DFT results

Sc₄TiO₈ in C2/m, no. 12, +1.5% biaxial strain in the (010) plane; PBEsol (remark: without LO-TO splitting); top zone-centre optical mode: 690 1/cm
TlAlS₂ in C2/c, no. 15; MACE-MPA-0 (machine-learned potential) (remark: doubtful: it relaxed to a cell whose proportions differ from the given one's by over 8%; without LO-TO splitting); top zone-centre optical mode: 452 1/cm
CuV₂O₆ in P1̄, no. 2; r²SCAN; average volume per atom: 12 Å3/atom
In₅GaAs₂Sb₄ in C2, no. 5, +4.5% biaxial strain in the (001) plane, other dimensions held; r²SCAN; E_strained − E_unstrained: 41.38 meV atom⁻¹; avg. in-plane stress (+ = tension): 4.186 GPa
TiAl₅ in C2/m, no. 12; r²SCAN; K0: 103 GPa
RbLiGeF₆ in P312, no. 149, +2.4% shear strain between [0001] and [1-100]; DD-RSH-CAM; calculated lowest direct band-gap energy E_dir: 14.04 eV
TaGe in I4₁md, no. 109; HSE06 (remark: without LO-TO splitting); top zone-centre optical mode: 262 1/cm
RbC in P-62m, on the lattice of CsC; HSE06; calculated band gap Eg: 4.6 eV
L12 Pd₃Sn, +0.75% biaxial strain in the (111) plane; PBEsol; lowest q = 0 optical phonon frequency ν_opt (minus sign if imaginary): 110.2 1/cm
Ti2Ge in P4/nmm; rVV10; average DOS within approximately ±0.2 eV of the Fermi level: 0.913 states/eV per atom
CsIBr₂ in P6₃/mmc, no. 194; DD-RSH-CAM; calculated lowest direct band-gap energy E_dir: 5.199 eV
Rb2SnHg2Te4 in C2/m; PET-OMAD-S (machine-learned potential); lowest q = 0 optical phonon frequency ν_opt (minus sign if imaginary): 27.11 1/cm
LiCuInAlTe4 in I-4, +3% uniaxial strain along [110]; PET-MAD-S 1.6 (machine-learned potential); average volume per atom: 30 Å3/atom
PtInSi in F4̄3m, no. 216; r²SCAN; average DOS within approximately ±0.2 eV of the Fermi level: 0.335 states/eV per atom; avg. Fermi velocity vF: 9.566 10⁵ m/s; free-carrier plasma energy averaged over all directions: 6.841 eV; product of resistivity and electron mean free path, averaged over directions: 11.30 10⁻¹⁶ Ω m²
Bi₄Sb₂S₃ in P3̄m1, no. 164; sX-LDA; average volume per atom: 28 Å3/atom
Cs₂PdTe₂ in Immm, no. 71; r²SCAN (remark: without LO-TO splitting); top zone-centre optical mode: 189 1/cm
BaCaCu₄Si₄ in Cmmm, no. 65; MACE-MPA-0 (machine-learned potential); GH: 44.51 GPa; isotropic Young's modulus in the Voigt–Reuss–Hill (VRH) scheme: 112.2 GPa; ν (Hill average): 0.260; isotropic aggregate VP: 5.215 km/s; speed of sound (shear waves, polycrystal): 2.970 km/s; Debye temperature derived from elastic moduli: 375.7 K
ScRhPtAu in Pmmm; PBEsol; lowest q = 0 optical phonon frequency ν_opt (minus sign if imaginary): 98.52 1/cm; dimensionless electron–phonon coupling λel-ph: 0.321; electron mean free path λ (300 K): 6.072 nm
MnHfF₆ in P1̄, no. 2; PBEsol; K0: 35 GPa
Al4PAs2Sb in P-42m; GFN1-xTB (tight binding); K0: 71 GPa
RbNbO₃ in R3m, no. 160; SevenNet-l3i5 (machine-learned potential); lowest q = 0 optical phonon frequency ν_opt (minus sign if imaginary): 147.9 1/cm
CaLaRhCo in Amm2, no. 38; PBEsol+SOC; magnetic moment: 0.2 μ_B/atom
Ni₄SnSiO₈ in F4̄3m, no. 216; r²SCAN; average volume per atom: 10 Å3/atom
Pt₃Ni₂Ag in P4/mmm, no. 123; vdW-DF-C09; average DOS within approximately ±0.2 eV of the Fermi level: 1.349 states/eV per atom; spin polarisation near the Fermi level: -29.64 %; highest spin magnetic moment among all atomic sites: 0.584 μ_B
In₄AlPSb₄ in R3m, no. 160; r²SCAN; E_f: -0.2 eV atom⁻¹
chalcopyrite CuAlS₂ in I4̄2d, no. 122, +3% uniaxial strain along [001]; r2SCAN+D3(BJ); calculated band gap Eg: 2.4 eV [experiment: unstrained CuAlS2 (I-42d): band gap 3.5 eV (optical absorption and thermoreflectance)]
ZrVBr₆ in P3̄1m, no. 162, at 4.5 GPa; HSE06+D3(BJ); average volume per atom: 25 Å3/atom
ZrHf₂B₆ in P6/mmm, no. 191; HSE06; average DOS within approximately ±0.2 eV of the Fermi level: 0.078 states/eV per atom
LaCuS₂ in P3m1, no. 156; r²SCAN; calculated band gap Eg: 1.8 eV
Sc₂ZrNbGe₂ in P4̄m2, no. 115; LAK; E_f: -0.6 eV atom⁻¹
SrTl₂O₂ in R3̄m, no. 166; r2SCAN+rVV10; E_f: -1.7 eV atom⁻¹
Au₈MnCu₃ in C2/m, no. 12; HISS; average DOS within approximately ±0.4 eV of the Fermi level: 0.235 states/eV per atom; spin polarisation near the Fermi level: -3.57 %; highest spin magnetic moment among all atomic sites: 4.598 μ_B